DFT results

When Cu3Au-type PtNi3 is calculated with r2SCAN (remark: doubtful: it includes the strain energy of another functional's geometry), the enthalpy of formation is -0.1 eV per atom.
When ordered In0.5Ga0.5P (P3m1) is calculated with r2SCAN (remark: doubtful: it includes the strain energy of another functional's geometry), the enthalpy of formation is -0.4 eV per atom.
We ran r2SCAN+rVV10 on Ni2HfSi2 (I4/mmm) and found that its enthalpy of formation is -0.8 eV per atom.
When Ga2MgS2Se2 (C2) is calculated with PBEsol, the enthalpy of formation is -0.8 eV per atom.
Experimentally, TiN (Fm-3m) has a formation enthalpy of -338.1 kJ/mol (298 K). We ran PBEsol on TiN (P63/mmc) and found that its enthalpy of formation is -1.8 eV per atom.
We ran LDA on GeSSe (P-3m1) (remark: doubtful: it includes the strain energy of another functional's geometry) and found that its enthalpy of formation is -0.2 eV per atom.
We ran r2SCAN on ordered SrTi0.5Hf0.5O3 (P4/mmm) (remark: doubtful: it includes the strain energy of another functional's geometry) and found that its enthalpy of formation is -3.6 eV per atom.
We ran PBEsol on ordered Zr0.75Ti0.25Se2 (Pmm2) and found that its enthalpy of formation is -1.1 eV per atom.
We ran PBE+rVV10L on InGaS2 (P-6m2) (remark: doubtful: it includes the strain energy of another functional's geometry) and found that its enthalpy of formation is -0.6 eV per atom.
When Ag2PdSn (P3m1) is calculated with LDA, the enthalpy of formation is 0.0 eV per atom.
When SnWS4 (P2/m) is calculated with r2SCAN+rVV10 (remark: doubtful: it includes the strain energy of another functional's geometry), the enthalpy of formation is -0.5 eV per atom.
When PtNi2Co (P2/m) is calculated with PBEsol, the enthalpy of formation is 0.0 eV per atom.
When LiNiZrO4 (Pmc21) is calculated with PBE+U, the enthalpy of formation is -2.4 eV per atom.
When ScLiN2I2 (P21/c) is calculated with PET-OMat-S (machine-learned potential), the enthalpy of formation is -0.8 eV per atom.
We ran PBEsol on Zr2Rh4AlBi (R-3m) and found that its enthalpy of formation is -0.7 eV per atom.
When CdPb2S2Se (P3m1) is calculated with PET-MAD-S 1.6 (machine-learned potential), the enthalpy of formation is -0.7 eV per atom.
When NbVS4 (P-6m2) is calculated with LDA (remark: doubtful: it includes the strain energy of another functional's geometry), the enthalpy of formation is -1.1 eV per atom.
We ran PET-MAD-S 1.6 (machine-learned potential) on GaInSb2 (Cm) and found that its enthalpy of formation is 0.0 eV per atom.
When InSbO2S2 (Cmmm) is calculated with PBE, the enthalpy of formation is -0.7 eV per atom.
We ran PBEsol on SnSeO4 (Pnma) and found that its enthalpy of formation is -0.9 eV per atom.
We ran PBE on TaTlS3 (Pnma) and found that its enthalpy of formation is -0.8 eV per atom.
When Nb2Ti3MoN6 (P4/mmm) is calculated with PET-OMat-S (machine-learned potential), the enthalpy of formation is -1.2 eV per atom.
We ran r2SCAN+rVV10 on SiSn (Cm) (remark: doubtful: it includes the strain energy of another functional's geometry) and found that its enthalpy of formation is 0.2 eV per atom.
We ran r2SCAN on ordered Nb0.75Ta0.25Si2 (C222) and found that its enthalpy of formation is -0.5 eV per atom.
We ran PBEsol on Hf3SrBa2O9 (P-3m1) (remark: doubtful: it includes the strain energy of another functional's geometry) and found that its enthalpy of formation is -3.5 eV per atom.
We ran PBE on ordered GaP0.5As0.25Sb0.25 (R3m) and found that its enthalpy of formation is -0.3 eV per atom.
In experiments on CdTe (F-43m), the formation enthalpy is -92.5 kJ/mol (single crystal, 298 K). We ran PBE on rock-salt CdTe (Fm-3m) (remark: doubtful: it includes the strain energy of another functional's geometry) and found that its enthalpy of formation is -0.3 eV per atom.
When CoPdSi2 (Pmn21) is calculated with MACE-MPA-0 (machine-learned potential), the enthalpy of formation is -0.5 eV per atom.
We ran MACE-MPA-0 (machine-learned potential) on Fe4MnTi (P-6m2) and found that its enthalpy of formation is -0.1 eV per atom.
We ran PBE on ordered KTa0.5Nb0.5O3 (Fm-3m) and found that its enthalpy of formation is -2.6 eV per atom.
We ran PBEsol on Nb2Ta4N3 (Cm) and found that its enthalpy of formation is -1.1 eV per atom.
We ran rSCAN on TiW2NbSi4 (Pmm2) (remark: doubtful: it includes the strain energy of another functional's geometry) and found that its enthalpy of formation is -0.2 eV per atom.